Computed values

In experiments on Zn2V2O7 (C2/m), the volume is 12.71 Å³/atom (diffraction). Within PET-OMat-S (machine-learned potential), thortveitite-type zinc pyrovanadate is found to have a volume per atom of 12.6 A^3/atom.

Within PBEsol, MoTaN₂ in P6̄ is found to have a volume per atom of 11.0 A^3/atom.

Within MACE-MPA-0 (machine-learned potential), Hg₂MgS₂Se in P3m1 is found to have a volume per atom of 27.1 A^3/atom.

Cr₂BaAs₂ in I4/mmm was studied in PBEsol (remark: not the ground state), where its volume per atom equals 20.9 A^3/atom.

When HgK4P2 (R-3m) is measured, the volume is 35.78 Å³/atom (diffraction). Within PBEsol, HgK₄P₂ in R3̄m is found to have a volume per atom of 34.9 A^3/atom.

When Si3N4 (P63/m) is measured, the volume is 10.39 Å³/atom (200 K, diffraction). γ-Si3N4 in Fd-3m was studied in PBEsol, where its volume per atom equals 8.4 A^3/atom.

Within PET-OMat-S (machine-learned potential), ordered Ta₀.₅Nb₀.₅P in Imm2 is found to have a volume per atom of 16.0 A^3/atom.

ordered CdS₀.₅Se₀.₅ in P3m1 was studied in PET-OMat-S (machine-learned potential), where its volume per atom equals 28.0 A^3/atom.

In3Al2As2Sb3 in R3m was studied in PET-MAD-S 1.6 (machine-learned potential), where its volume per atom equals 29.9 A^3/atom.

SnTiSe₄ in P2/m was studied in LDA, where its volume per atom equals 22.6 A^3/atom.

Within PBEsol, EuZn2P2 in P-3m1 is found to have a volume per atom of 18.8 A^3/atom.

Within SevenNet-0+D3(BJ) (machine-learned potential), ordered Hf₀.₅Zr₀.₅O₂ in P2₁/c is found to have a volume per atom of 12.8 A^3/atom.

When CaF2 (Fm-3m) is measured, the volume is 13.59 Å³/atom (diffraction). Within r²SCAN, CaF₂ (calcium difluoride) in Fm3̄m is found to have a volume per atom of 13.5 A^3/atom.

AlSe (aluminium monoselenide) in C2/m was studied in PET-OMat-S+D3(BJ) (machine-learned potential), where its volume per atom equals 25.6 A^3/atom.

NbTiGeSi₃ in C2 was studied in PET-OMAD-S (machine-learned potential), where its volume per atom equals 14.5 A^3/atom.

Within PBEsol, Ga₂AlIn₃N₆ in Cm is found to have a volume per atom of 13.2 A^3/atom.

Within PBEsol, Ta₂AgLiTe₆ in C2/m is found to have a volume per atom of 24.7 A^3/atom.

Within PBEsol, LiNO₃ (lithium nitrate) in R3̄c is found to have a volume per atom of 9.4 A^3/atom.

HfTiGa2As2 in C2 was studied in r²SCAN, where its volume per atom equals 16.8 A^3/atom.

Within LDA, 2H-SnS2 in P-3m1 is found to have a volume per atom of 21.9 A^3/atom.

As measured, Sc (Fm-3m) has a volume of 23.41 Å³/atom (diffraction). Within PBE, Sc in Fm-3m is found to have a volume per atom of 24.7 A^3/atom.

Ga8PAs7 in Cm was studied in MACE-MPA-0 (machine-learned potential), where its volume per atom equals 23.3 A^3/atom.

Mg₂AsBr in R3̄m was studied in PBE, where its volume per atom equals 23.3 A^3/atom.

Experiment gives InBr (Cmcm) a volume of 32.67 Å³/atom (diffraction). Within LDA, InBr (indium monobromide) in Cmcm is found to have a volume per atom of 29.1 A^3/atom.

Within PBEsol, ScTaO4 in I41md is found to have a volume per atom of 11.7 A^3/atom.

AlSc₃ZnMgO₈ in R3m was studied in rigid-ion Morse (force field), where its volume per atom equals 11.3 A^3/atom.

Within PBEsol+U, Cu₂SrO₂ in I4₁/amd is found to have a volume per atom of 14.4 A^3/atom.

Within PBE, Al₄C in R3̄m is found to have a volume per atom of 19.8 A^3/atom.

Na3LiBrCl3 in R3m was studied in PET-OMat-S (machine-learned potential), where its volume per atom equals 29.1 A^3/atom.

ordered Ba₀.₅Sr₀.₅TiO₃ in I4mm was studied in PBE, where its volume per atom equals 12.9 A^3/atom.

GeSnO4 in Pmmm was studied in PBEsol, where its volume per atom equals 10.9 A^3/atom.

Within PBE+D3(BJ), ordered HfSeTe₀.₇₅S₀.₂₅ in P3m1 is found to have a volume per atom of 25.9 A^3/atom.